First-principles data

PBE+D3 gives orthorhombic ZnGeN2 in Pna2_1, #33 a theoretical lowest direct bandgap of 1.730 eV. When ZnGeN2 (Pna21) is measured, the band gap is 3.4 eV (beta-NaFeO2-type orthorhombic, powder, UV-vis diffuse reflectance).
DFT (PBEsol) predicts that trigonal hafnium titanium niobium nitride HfTiNbN3 in P3m1, #156 has a formation energy from the elements of -1.7 eV atom⁻¹.